With DFT (r2SCAN), we obtain for orthorhombic NaAuIn2 intermetallic [#63] a density of 8.08 g/cm³, a formation energy with respect to competing phases of -45 meV atom⁻¹, a cohesive energy of 2.70 eV per atom and a density of states at the Fermi level of 0.32 per eV per atom.
With Meep, on r2SCAN, we obtain for D019 InTi3 a contrast for dense lines and spaces on the mask of 95.1 % and a mask's best-focus shift between two pitches of 6.1 nm.
With Meep, on r2SCAN, we obtain for hexagonal yttrium ruthenium aluminum silicide (Y3RuAl3Si2) [#189] an extinction ratio of the wire-grid polariser at a wavelength of 365 nm of 37.9 dB and a 365 nm transmittance as a wire-grid polarizer of 64 %.
Calculations on tetragonal titanium tin oxide (Ti2SnO6) [#136] with G₀W₀@r2SCAN, with spin-orbit coupling where it matters, averaged at 300 K, over all directions yield an average electron effective mass (G0W0) of 1.211 m_e.
Calculations on scheelite-type CrYO4 with r2SCAN+U yield a ΔEf of -2.78 eV per atom.
Calculations on rhombohedral Ce2Co15Al2 intermetallic [#166] with DFT (r2SCAN) yield a magnetization M of 1.14 Bohr magnetons per atom.
Calculations on rhombohedral ZrGeO3 [#148] with HSE06+D3 yield a magnetization M of 0.00 Bohr magnetons per atom.
Calculations on Mn3Co3Ga2 [R3m] with DFT (r2SCAN) yield a largest local moment of 3.41 μ_B, a saturation magnetic polarisation Js of 0.74 T, an abs(P(EF)) of 56 % and an energy by which FM order is favored over the best competing order of -108 meV per magnetic atom.
With strained cells' levels (r2SCAN, without spin-orbit coupling), we obtain for rhombohedral InZnAsTe [#160] an electron deformation potential of 6.3 eV.
Calculations on triclinic cesium lithium titanium oxide (Cs2Li2TiO4) [#2] with DFT (r2SCAN) yield a mean atomic volume of 17.1 Å³ per atom.
With hybrid DFT (HSE06), we obtain for monoclinic tin iridium telluride (SnIrTe) [#14] a computed smallest direct gap of 0.85 eV.
Experimentally, TiTe2 (P-3m1) has a volume of 26.76 Å³/atom (diffraction). With rev-vdW-DF2, we obtain for CdI2-type TiTe2 a mean atomic volume of 26.5 Å³ per atom.
With r2SCAN+D4, we obtain for Sb4SiSe4 [P-3m1] (remark: without spin-orbit coupling) a computed VBM–CBM gap of 0.00 eV.
With r2SCAN+rVV10, we obtain for monoclinic tantalum niobium carbide (TaNb4C4) [#12] a density of 9.06 g/cm³, a formation energy with respect to competing phases of 16 meV atom⁻¹, a cohesive energy of 8.07 eV per atom and a density of states at the Fermi level of 0.29 per eV per atom.
With DFT (r2SCAN), we obtain for a (1 0 3) slab of tetragonal rhodium uranium oxide (Rh2UO6) [#136] a γ_surf of 1.62 J/m2.
With r2SCAN+rVV10, we obtain for monoclinic Pd5Pt2 intermetallic [#12] a ΔEf of -0.02 eV per atom.
Calculations on hexagonal tantalum telluride (TaTe2) [#186] (gap: HSE06, wavelength: 326, period: 89, width: 27, height: 134) with Meep, on r2SCAN yield a wire-grid polarization extinction ratio (PER) at 326 nm of 46.1 dB and a wire-grid pass-axis transmission (326 nm) of 58 %.
With r2SCAN+rVV10, with independent particles, we obtain for monoclinic silver bismuth telluride (Ag3BiTe4) [#12] an optical constant k of the film at 248 nm of 2.07 and a film n at 248 nm of 1.27.
Calculations on wurtzite MgSe [P63mc] with derived from AMSET without the carriers' screening of phonons (r2SCAN's bands fitted to HSE06's, with spin-orbit coupling), and from the phonons' Boltzmann equation (r2SCAN+rVV10) yield a maximum n-type thermoelectric figure of merit at 600 K (κL scaled from 300 K) of 0.0179.
With G0W0 with spin-orbit coupling, we obtain for Lu2MgSe4 [Fd-3m] a computed VBM–CBM gap of 2.92 eV.
With DFT (r2SCAN), we obtain for tetragonal ScPb intermetallic [#141] an incompressibility of 69 GPa.
Calculations on hexagonal calcium nickel silicide (CaNi2Si) [#194] with DFT (r2SCAN) yield a density of 4.61 g/cm³, a formation energy with respect to competing phases of -29 meV atom⁻¹, a cohesive energy of 4.55 eV per atom and a density of states at the Fermi level of 0.54 per eV per atom.
With DFT (r2SCAN), we obtain for rhombohedral Bi3O3S [#148] a density of 8.31 g/cm³, a formation energy with respect to competing phases of 124 meV atom⁻¹, a cohesive energy of 3.54 eV per atom and a density of states at the Fermi level of 0.25 per eV per atom.
With DFT (r2SCAN), we obtain for the (20-1) surface of La4Al2O9 [P21/c] a γ_surf of 1.14 J/m2.
With DFT (r2SCAN), we obtain for trigonal cadmium zirconium nitride (CdZrN2) [#156] a density of 6.92 g/cm³, a formation energy with respect to competing phases of 133 meV atom⁻¹ and a cohesive energy of 5.01 eV per atom.
With r2SCAN+rVV10, we obtain for thortveitite-type Sc2Si2O7 a computed VBM–CBM gap of 4.97 eV.
Calculations on Ce3VO6 [R-3] with DFT (r2SCAN) yield a shear elastic modulus of 42 GPa and an E of 112 GPa.
With DFT (r2SCAN), we obtain for orthorhombic calcium niobium oxide (CaNb2O6) [#60] a r2SCAN Boltzmann-transport lattice thermal conductivity κl along the best-conducting direction at 300 K of 5.77 W/(m K).
With r2SCAN, with independent particles, we obtain for cubic MgPt3Ga3 intermetallic [#230] (gap: HSE06, wavelength: 248, period: 100, width: 30, height: 150) a film n at 248 nm of 1.89 and an optical constant k of the film at 248 nm of 1.97.
With r2SCANh, of the electrons alone, at long wavelengths, we obtain for Sn(PO4)(OH) [P-1] a refractive index anisotropy (Δn) of 0.043 and a real part of the refractive index of 1.653.
With DFT (r2SCAN), we obtain for cubic TaZn3 intermetallic [#221] a mean atomic volume of 14.7 Å³ per atom.
Calculations on the (102) surface of HfTiO4 [P21212] with DFT (r2SCAN) yield a γ_surf of 1.21 J/m2.